DFT results

* VSe2 (space group P-3m1), sheet, 1 layer: PBE+D3(BJ) work function Φ 4.97 eV [lab value: VSe2 (P-3m1): work function = 5 eV (film, 1 layer, 300 K, synchrotron photoemission)]
* HfGe3O8 (space group C2/m): DFT (LDA) mass density 7.317 g/cm3, nearest-neighbor distance averaged over all atoms 1.897 Å, unit-cell edge length a 8.905 Å, lattice constant b 5.952 Å, c-axis length 4.491 Å, lattice angle β of the conventional cell 91.03 degrees
* rhombohedral ordered K0.5Li0.5Ta0.5Nb0.5O3 (space group No. 146): HSE06@PBE calculated Eg 4.48 eV
* orthorhombic CsKTe3 (space group No. 36): DFT-PBE unit-cell edge length a 8.438 Å, lattice constant b 12.34 Å, c-axis length 8.364 Å, mass density 4.232 g/cm3, nearest-neighbor distance averaged over all atoms 3.210 Å, minimum nearest-neighbour distance 2.863 Å
* trigonal ordered ZnS0.25Se0.25Te0.5 (space group No. 156), neutral S_Te (site 2 of 2), 32-atom cell, from the pure elements: DFT-PBE formation energy -0.60 eV
* monoclinic ordered In0.375Ga0.375Al0.25N (space group No. 6): DFT-PBE volume per atom 12.9 A^3/atom
* (0001) quartz-type GeO2 surface, 7.7 Å film: DFT-PBE VBM depth below vacuum 8.21 eV
* SnGeNBr, 2D sheet: DFT-PBEsol calculated Eg 0.83 eV
* hexagonal MnPtGa (space group No. 194), neutral V_Ga, 36-atom cell, from the pure elements: PET-OMat-S (machine-learned potential) formation energy 1.44 eV
* (11-20) WC-type NbN surface, 13.2 Å film: DFT-PBEsol γ_surf 3.23 J m-2
* tetragonal ordered Si0.5Ge0.5O2 (space group No. 113): HSE06@PBE calculated Eg (direct) 4.552 eV
* β-Sn (space group No. 141): PET-OMAD-S (machine-learned potential) volume per atom 26.8 A^3/atom [lab value: volume = 27.06 Å³/atom (298 K, diffraction)]
* orthorhombic LaGa2 (space group No. 65), under -2.4% of biaxial strain in the (11-20) plane: DFT-PBEsol density of states within about 0.4 eV of the Fermi energy 0.639 states/eV per atom
* orthorhombic TaV2Mn3Sn2 (space group No. 38): DFT-PBE density of states within about 0.4 eV of the Fermi energy 0.929 states/eV per atom, degree of spin polarisation around EF 9.10 %, largest local spin magnetic moment μ_spin 1.729 μB
* monoclinic TiPtSe2Te2 (space group No. 6), S_Se (next to 1 Pt and 2 Ti), 1 in 8: rev-vdW-DF2 substitutional energy -0.39 eV
* TaS2, Bi_Ta in a sheet, 1 in 12: PET-OMat-S (machine-learned potential) substitutional energy 3.40 eV
* (100) monoclinic RhCo surface (space group No. 12), 16.6 Å film: DFT-PBEsol γ_surf 2.38 J m-2
* HfPdSi (space group Pnma), (001) surface, 3.8 Å film: DFT-PBEsol work function Φ 3.68 eV
* (110) CsCl-type LiAg surface, 11.1 Å film: DFT (r2SCAN) γ_surf 0.68 J m-2
* ZnSe, thin (110)-oriented layer, about 12 Å thick, with S for the outermost Se: hybrid DFT (HSE06) VBM depth below vacuum 6.38 eV
* triclinic K2WO4 (space group No. 2), vanadium-on-tungsten substitution, 1 in 4: DFT-PBEsol total spin moment ms of the cell 1 μB, largest local spin magnetic moment μ_spin 0.265 μB
* orthorhombic HfSnO4 (space group No. 65): PW91 calculated Eg 2.16 eV
* orthorhombic ordered Ga0.75Al0.25As0.75Sb0.25 (space group No. 38), Pb_Al, 1 in 4: WC (remark: doubtful: it includes the strain energy of another functional's geometry) substitutional energy 1.49 eV
* monoclinic Li3PSe3S (space group No. 8): DFT (LDA) mean nearest-neighbour (NN) separation for sulfur 2.046 Å, mean nearest-neighbour (NN) separation for selenium 2.206 Å
* trigonal MoSTe (space group No. 164), P_S, under -0.8% of biaxial strain in the (0001) plane (on the ordered crystal's own axes), 1 in 8: MACE-MPA-0+D3(BJ) (machine-learned potential) substitutional energy 1.25 eV
* rocksalt VC (space group No. 225): DFT (LDA) density of states within about 0.4 eV of the Fermi energy 0.526 states/eV per atom
* monoclinic HfTa2Ge4Si2 (space group No. 3): DFT-PBEsol mean Ta–neighbor distance (10 nearest neighbors) 2.770 Å, mean Hf–neighbor distance (10 nearest neighbors) 2.784 Å
* monoclinic ordered Hf0.5Ti0.5Ge (space group No. 11): revPBE DOS(EF) 0.201 states/eV per atom
* triclinic SiO2 (space group No. 1), Al_Si (site 3 of 4), 1 in 16: DFT-PBE total spin moment ms of the cell 1 μB, largest local spin magnetic moment μ_spin 0.267 μB
* orthorhombic Bi2SeSI2 (space group No. 26): GLLB-SC me* 0.39 m_0
* monoclinic ordered Ta0.5Nb0.5P2 (space group No. 8), neutral V_Nb, 36-atom cell: DFT-PBE mean radial shift ⟨Δr⟩ of the defect's first neighbours (negative if inward) -0.037 Å, maximum host-atom displacement 0.395 Å
* (0001) hexagonal La2O3 surface (space group No. 164), 6.2 Å film: PBE+D3 γ_surf 0.90 J m-2